{"compound": "TlTaXeCl6", "space_group": "F-43m", "method": "HSE06", "computed least direct gap [eV]": 3.58}
{"compound": "CaAuF₇", "space_group": "Imma", "method": "HSE06", "computed least direct gap [eV]": 3.39}
{"compound": "Pr₂(CN₂)₃", "space_group": "C2/m", "method": "HSE06", "remark": "4f levels left out", "computed least direct gap [eV]": 3.75}
{"compound": "TmBS₃", "space_group": "P6₃/m", "method": "HSE06", "remark": "4f levels left out", "computed least direct gap [eV]": 3.05}
{"compound": "palladium(II) chloride", "space_group": "P1̄", "method": "HSE06", "computed least direct gap [eV]": 2.31}
{"compound": "AgFe₂GaTe₄", "space_group": "I4̄2m", "method": "HSE06", "computed least direct gap [eV]": 2.00}
{"compound": "BiMnO3", "space_group": "Pnma", "method": "r2SCAN", "computed least direct gap [eV]": 0.18, "observed": "BiMnO3 (monoclinic distorted perovskite, C2/c): band gap 0.9 eV (powder, soft X-ray emission and absorption)"}
{"compound": "Si₃H₂(NH₂)NCl₆", "space_group": "P1", "method": "HSE06", "computed least direct gap [eV]": 6.99}
{"compound": "FeVO₃(OH)", "space_group": "Pmn2₁", "method": "r2SCAN+U", "computed least direct gap [eV]": 0.63}
{"compound": "Ba₃LaAs₃", "space_group": "R3c", "method": "HSE06", "computed least direct gap [eV]": 1.40}
{"compound": "Cs2TeI6", "space_group": "Fm-3m", "method": "HSE06", "computed least direct gap [eV]": 2.13}
{"compound": "SrCa2MgSn2", "space_group": "I-42d", "method": "HSE06", "computed least direct gap [eV]": 1.15}